Simulation summary

[PBE] InSc3Y2N6 (No. 6): atomic volume = 15 Å^3/atom
[r2SCAN] ZnCdGe2P4 (I-4): atomic volume = 21 Å^3/atom
[PBEsol] Ga3AlSr4Ge4 (No. 187): atomic volume = 24 Å^3/atom
[PET-OMAD-S+D3(BJ) (machine-learned potential)] AlB2P3 (P3m1): atomic volume = 14 Å^3/atom
[PBEsol] HfZrC2 (P4/mmm): atomic volume = 12 Å^3/atom
[PBEsol] A15 Ta3Sb: atomic volume = 18 Å^3/atom; vs experimental value: volume = 18.24 Å³/atom (diffraction)
[PBE+D3(BJ)] BiVS2Se2 (Pm): atomic volume = 22 Å^3/atom
[PBEsol] CrTiHfN3 (I4mm): atomic volume = 10 Å^3/atom
[PBE] ordered Hf0.5Ti0.5O2 (No. 125): atomic volume = 11 Å^3/atom
[PBE] VScSi2 (No. 31): atomic volume = 16 Å^3/atom
[PET-OMat-S (machine-learned potential)] Y2SeTe2 (No. 38): atomic volume = 36 Å^3/atom
[optB86b-vdW] diamond cubic Si: atomic volume = 20 Å^3/atom; vs experimental value: volume = 20.02 Å³/atom (diffraction)
[MACE-MPA-0 (machine-learned potential)] Al2InYGa2N6 (No. 8): atomic volume = 11 Å^3/atom
[PET-OMAD-S+D3(BJ) (machine-learned potential)] ordered Mg0.5Zn0.5Br2 (No. 12): atomic volume = 24 Å^3/atom
[LDA] CsCl (No. 221): atomic volume = 31 Å^3/atom; vs experimental value: volume = 35.04 Å³/atom (diffraction)
[EAM (force field)] TiW (P21/m): atomic volume = 17 Å^3/atom